With r2SCAN, we obtain for MgZn2Te3 (Cc) a lattice thermal conductivity along the a axis at 300 K from the Boltzmann transport equation with r2SCAN of 12.47 W/m-K, a r2SCAN lattice thermal conductivity κL in the b direction at 300 K from the phonon Boltzmann equation of 11.74 W/m-K, a κph ∥ c (300 K, BTE, r2SCAN) of 12.26 W/m-K, a cutoff MFP giving half of the total lattice thermal conductivity at 300 K by the BTE with the r2SCAN meta-GGA of 400.6 nm, a κL (avg., isotopically pure, 300 K, r2SCAN-BTE) of 12.36 W/m-K and a fractional four-phonon contribution to the inverse lifetime of heat-carrying phonons at 300 K from Boltzmann transport theory at the r2SCAN level of 18.2 %.

With optB86b-vdW, we obtain for Bi4GeTe7 (P-3m1, trigonal) a volumetric mass density of 7.49 g/cm^3 and an energy relative to competing phases of 1 meV per atom. In the lab, it shows a density of 7.638 g/cm³ (trigonal, calculated from X-ray cell).

Calculations on the Cd3Te2S(1 0 0) surface (Cmc2_1, orthorhombic) with r2SCAN+rVV10 yield a surface energy σ of 0.36 J m⁻².

With r2SCAN, we obtain for Nb2Pd (Fmmm, orthorhombic) an E_form of -0.24 eV/atom.

Calculations on RbSnTe3 (P-1, triclinic) with HSE06 yield a computed band gap Eg of 1.38 eV.

With PBE0, we obtain for In2SiO5 (C2/c, monoclinic) a computed band gap Eg of 4.24 eV.

Calculations on LuMg2Ir (Cmcm) with Ziman's formula (on r2SCAN's electron-phonon coupling, with PBEsol's spin-orbit correction) yield a temperature coefficient of resistivity (TCR) due to electron-phonon scattering at 300 K of 0.353 % per K.

With r2SCAN+rVV10, we obtain for KNbWO6 (Ima2) an average volume per atom of 15.6 Å³ per atom.

Calculations on digallium monosulfide (P-3m1, trigonal) with isotropic Eliashberg theory in r2SCAN yield a superconducting Tc within the isotropic approximation to Eliashberg theory of 6.7 K.

Calculations on Ba2La3Ti3NbO15 (P3c1, trigonal) with G0W0 from r2SCAN yield a G0W0 Fermi surface complexity factor for electrons of 1.2, an assured Fermi surface complexity factor for electrons from G0W0 of 1.2 and an assured conduction-band density of states effective mass in the G0W0 approximation of 3.37 m_0.

With r2SCAN+U, we obtain for rhodonite (manganese(II) metasilicate) (P-1, triclinic) an E_form of -2.71 eV/atom. As measured, it has a formation enthalpy of -1320.9 kJ/mol, or -2.738 eV/atom (298 K).

With r2SCAN+rVV10, we obtain for the SrPd2Bi2(0 1 3) surface (P2_1/m, monoclinic) a work function Φ of 3.91 eV.

Calculations on Ca3WO6 (R-3) with r2SCAN yield a LTC in the direction of easiest heat flow at 300 K from the phonon Boltzmann equation at the r2SCAN level of 6.73 W/m-K.

With DD-RSH-CAM with spin-orbit coupling, we obtain for Ag2CdSiS4 (I-42m, tetragonal) a computed band gap Eg of 2.65 eV. Experiment gives Ag2CdSiS4 (Pmn21) a band gap of 2.56 eV (powder, diffuse reflectance).

With r2SCAN+rVV10, we obtain for Na2Ba3 (I4/mmm, tetragonal) a spin polarization P of the electric current (P < 0 for minority spin) of 0.00 %, a root mean square Fermi velocity of 2.92 10⁵ m/s, a lowest Drude plasma frequency in any crystal direction of 0.39 eV, a ρλ product of 45.3 10⁻¹⁶ Ω m², a minimum ρλ over the transport axes of 30.9 10⁻¹⁶ Ω m² and a (ρλ)_max (worst axis) of 700.1 10⁻¹⁶ Ω m².

With r2SCAN, we obtain for the ordered Hf0.5Zr0.5(11-22) surface (P-6m2, hexagonal) a surface energy σ of 2.02 J m⁻².